Q: What does OFR2 give for RuFeK2O6 (R3m) (uniaxial ε_[0001] = -1.5%, ε⊥ = 0)?
A: The net magnetization is 0.2 Bohr magnetons per atom.

Task: estimate the HSE03 result for FeGeAl (I4mm).
Answer: largest local spin magnetic moment μ_spin 1.511 μB

Q: What does DD-r2SCANH give for 2H-ScCuO2 (P63/mmc) (+2.4% shear strain between [1-100] and [11-20])?
A: The calculated lowest direct bandgap is 4.048 eV.
As measured, unstrained ScCuO2 (3-layer polytype, R-3m) has an optical gap of 3.88 eV (powder, UV-vis absorption spectra).

Q: What does r2SCAN meta-GGA give for Ga4NAs3 (Cm)?
A: The atomic volume is 20 Å3/atom.

Q: What does DFT-LDA give for Al3Rh2Fe (P4/mmm) (+5.4% [100]/[001] shear strain)?
A: The calculated bandgap energy is 0.0 eV.

Q: What does r2SCAN meta-GGA give for BiCu3S4 (I-42m)?
A: The atomic volume is 20 Å3/atom.

Q: What does SCAN give for K3SbO4 (P-43n) (under biaxial strain of -4.5% in the (001) plane) (remark: doubtful)?
A: The directional harmonic mean hole mass ⟨1/mh*⟩⁻¹ is 4.558 m₀.

Task: estimate the PET-OMat-S (machine-learned potential) result for Au2Pt7Cu5W2 (I-42m).
Answer: heat of formation -0.1 eV per atom

Q: What does GGA-PBEsol give for Au8Fe2Nb (C2/m) (fixed NbFe2Pd8 cell)?
A: The mean NN distance is 2.621 angstrom and the mean Au-site bond distance (CN = 12) is 2.733 angstrom.

Q: What does PET-OMat-S (machine-learned potential) give for Hf2LaKO6 (Amm2)?
A: The atomic volume is 14 Å3/atom.

Task: estimate the TPSS result for Nb2TiSi2 (P4/mbm) (remark: doubtful: it includes the strain energy of another functional's geometry).
Answer: heat of formation -0.8 eV per atom

Q: What does WC give for MnIr2Sn (Fm-3m) (on the lattice of MnIr2Ga)?
A: The density of electronic states g(E) within roughly 0.2 eV on either side of the Fermi level is 0.706 states/eV per atom, the ⟨vF⟩ is 2.862 10⁵ m/s, the electron spin polarization in an energy window around EF is -27.08 % and the largest local spin magnetic moment μ_spin is 3.549 μB.

Q: What does PET-OMat-S (machine-learned potential) give for CoVGe (P-43m)?
A: The atomic volume is 15 Å3/atom.

Q: What does EAM (force field) give for Mo4Al3 (Fmmm) (remark: doubtful: it relaxed to a cell whose proportions differ from the given one's by over 8%; without LO-TO splitting)?
A: The highest-frequency Γ mode without LO–TO splitting is 273 cm^-1.

Task: estimate the PET-OMat-S (machine-learned potential) result for CdCu2SiS2Se2 (C2).
Answer: bulk elastic modulus 66 GPa

Task: estimate the rVV10 result for C28H10F8Se4 (P21/c) (fixed C28H10F8S4 cell) (remark: doubtful).
Answer: directional harmonic mean hole mass ⟨1/mh*⟩⁻¹ 1.429 m₀

Q: What does AM05 give for Mg2AgAl (P63/mmc) (on the lattice of Mg2CuAl)?
A: The density of electronic states g(E) within roughly 0.2 eV on either side of the Fermi level is 0.285 states/eV per atom.

Q: What does r2SCAN meta-GGA give for PtZnLu2O6 (C2/m)?
A: The atomic volume is 12 Å3/atom.

Task: estimate the PET-OMAD-S (machine-learned potential) result for Zn4SiGe3O12 (Cm) (under biaxial strain of +2% in the (010) plane).
Answer: strain energy Es 2.593 meV atom⁻¹ and ⟨σ∥⟩ (tension positive) 1.388 GPa

Q: What does GGA-PBEsol give for Al8PtIrFe6 (I4/mmm)?
A: The a-axis lattice constant is 5.788 angstrom, the lattice parameter c is 11.52 angstrom, the mass per unit volume is 8.072 g/cm³ and the mean NN distance is 2.483 angstrom.

Task: estimate the DFT-LDA result for TaC (P-62m) (under biaxial strain of -3% in the (10-10) plane).
Answer: density of electronic states g(E) within roughly 0.2 eV on either side of the Fermi level 0.630 states/eV per atom

Task: estimate the GGA-PBEsol result for Ba3SeO6 (R-3) (remark: without LO-TO splitting).
Answer: highest-frequency Γ mode without LO–TO splitting 682 cm^-1

Task: estimate the r2SCAN meta-GGA result for Fe7Al (I4/mmm) (remark: doubtful).
Answer: bulk elastic modulus 168 GPa

Task: estimate the GGA-PBEsol result for NiSr2O3F (P4/nmm).
Answer: heat of formation -2.4 eV per atom